Simulation summary

DFT (r2SCAN) gives Ge2MoN4 (space group No. 187) a volume of 12 Å3/atom.
DFT (r2SCAN) predicts that K5Li5Tl2Ba5Zn6GeF36 (space group Cm) has a volume of 14 Å3/atom.
DFT (r2SCAN) predicts that CsN12Ta6Zr3 (space group No. 157) (treated as non-magnetic) has a volume of 15 Å3/atom.
r2SCAN+rVV10 gives KRu16Sn8Sr4Ta6Ti2 (space group No. 107) a volume of 20 Å3/atom.
r2SCAN+rVV10 gives B3GeNa (space group No. 166) a volume of 12 Å3/atom.
DFT (r2SCAN) predicts that C3F6N3Th2Y7 (space group No. 156) has a volume of 15 Å3/atom.
DFT (r2SCAN) gives andalusite-type Al2GeO5 a volume of 11 Å3/atom.
DFT (r2SCAN) predicts that Mg3HfTi5O3N6 (space group C2/m) has a volume of 10 Å3/atom.
r2SCAN+rVV10 gives CdN14P8 (space group No. 64) a volume of 11 Å3/atom.
DFT (r2SCAN) predicts that BFe3Mn3PSi (space group No. 174) has a volume of 11 Å3/atom.
DFT (r2SCAN) gives As5Nb8Si11 (space group No. 38) a volume of 16 Å3/atom.
DFT (r2SCAN) predicts that Pd3Al5 (space group R-3m) has a volume of 16 Å3/atom.
r2SCAN+D4 predicts that GaSe3Th (space group No. 148) has a volume of 30 Å3/atom.
DFT (r2SCAN) predicts that TaNi4IrCuTe2 (space group C2/m) has a volume of 16 Å3/atom.
r2SCAN+rVV10 gives Bi6Cs2Pb5Ti9 (space group No. 160) a volume of 27 Å3/atom.
HSEsol predicts that Ca7Cu16NiO32 (space group No. 3) has a volume of 10 Å3/atom.
DFT (r2SCAN) gives N27RuV26 (space group No. 187) a volume of 9 Å3/atom.
DFT (r2SCAN) predicts that B14Ca6O42TcZr7 (space group No. 148) has a volume of 11 Å3/atom.
DFT (r2SCAN) predicts that IrPt7Si2 (space group No. 25) has a volume of 15 Å3/atom.
r2SCAN+rVV10 predicts that TlGe2PH4Cl6 (space group P21) has a volume of 21 Å3/atom.
hybrid DFT (HSE06) gives kyanite (Al2SiO5) (space group P-1) a volume of 9 Å3/atom. Experimentally, Al2SiO5 (P-1) has a volume of 9.17 Å³/atom (diffraction).
hybrid DFT (HSE06) gives Ga4KNa3O8 (space group No. 81) a volume of 14 Å3/atom.
DFT (r2SCAN) predicts that Pd2ScZn (space group No. 225) has a volume of 16 Å3/atom.
DFT (r2SCAN) gives Ce3O (space group No. 182) a volume of 25 Å3/atom.
DFT (r2SCAN) predicts that LiSc7Zn8 (space group No. 221) has a volume of 18 Å3/atom.
r2SCAN+U predicts that Ni2O8W3 (space group No. 186) has a volume of 11 Å3/atom.
DFT (r2SCAN) predicts that PrRu2Si2 (space group No. 70) has a volume of 19 Å3/atom.
DFT (r2SCAN) predicts that Mg3Ti2O7 (space group Cmc21) has a volume of 10 Å3/atom.
DFT (r2SCAN) predicts that HfNbC2 (space group R-3m) has a volume of 12 Å3/atom.
r2SCAN+U+rVV10 gives CuGa3O5 (space group No. 187) a volume of 11 Å3/atom.
DFT (r2SCAN) gives B12Nb11V (space group No. 6) a volume of 11 Å3/atom.
DFT (r2SCAN) predicts that tricalcium uranate (space group No. 14) has a volume of 14 Å3/atom. Experimentally, Ca3UO6 (P21) has a volume of 14.16 Å³/atom (diffraction).